{"formula": "Pb₂SnSTe₂", "sg": "I4/mmm", "case": "at 3 GPa", "xc": "r2SCAN", "volume [Å³ per atom]": 30}
{"formula": "C₄H₉N₅", "sg": "C2/c", "case": "-0.5% biaxial strain in the (001) plane", "measured": "unstrained C4H9N5 (C2/c): volume 8.69 Å³/atom (150 K, diffraction)", "xc": "PET-MAD-S 1.6+D3(BJ) (machine-learned potential)", "volume [Å³ per atom]": 9}
{"formula": "C₁₆H₁₀CdN₄O₂", "sg": "P1̄", "xc": "r2SCAN+D3(BJ)", "volume [Å³ per atom]": 10}
{"formula": "C15 LaNi2", "sg": "Fd-3m", "measured": "volume 16.80 Å³/atom (diffraction)", "xc": "MACE-MPA-0 (machine-learned potential)", "volume [Å³ per atom]": 17}
{"formula": "CI₄", "sg": "Fdd2", "xc": "HSE06+D3", "volume [Å³ per atom]": 42}
{"formula": "CuS2C2O6F6", "sg": "P-1", "case": "-0.5% uniaxial strain along [010]", "measured": "unstrained CuS2C2O6F6 (P-1): volume 13.02 Å³/atom (diffraction)", "xc": "rev-vdW-DF2", "volume [Å³ per atom]": 13}
{"formula": "Zr₆PdSe₂", "sg": "P6̄2m", "case": "at 15 GPa", "xc": "PBEsol", "volume [Å³ per atom]": 18}
{"formula": "LiLu2NbO6", "sg": "P21/c", "case": "-0.8% biaxial strain in the (010) plane", "xc": "r2SCAN+SOC", "volume [Å³ per atom]": 11}
{"formula": "Cu₅SnPb", "sg": "P4/mmm", "xc": "PET-OMat-S (machine-learned potential)", "volume [Å³ per atom]": 17}
{"formula": "HgGaCl₄", "sg": "P1̄", "xc": "PBEsol+D3(BJ)", "volume [Å³ per atom]": 23}
{"formula": "ScPt₆Cd", "sg": "P4/mmm", "xc": "r2SCAN+SOC", "volume [Å³ per atom]": 16}
{"formula": "Li₆UO₆", "sg": "R3̄m", "case": "+2% biaxial strain in the (0001) plane", "measured": "unstrained Li6UO6 (R-3m): volume 11.35 Å³/atom (diffraction)", "xc": "PBEsol+U+SOC", "volume [Å³ per atom]": 12}
{"formula": "FeCoPd₄Cu₁₀", "sg": "C2/m", "xc": "r2SCAN", "volume [Å³ per atom]": 13}
{"formula": "Sr₂PbB₃P₃O₁₅", "sg": "C2", "case": "+1% uniaxial strain along [100]", "xc": "r2SCAN", "volume [Å³ per atom]": 12}
{"formula": "FeIr2Co", "sg": "Pmmn", "xc": "SevenNet-0 (machine-learned potential)", "volume [Å³ per atom]": 13}
{"formula": "In3GaAs4", "sg": "I4/mmm", "case": "+0.8% biaxial strain in the (001) plane", "xc": "PET-OMat-S (machine-learned potential)", "volume [Å³ per atom]": 23}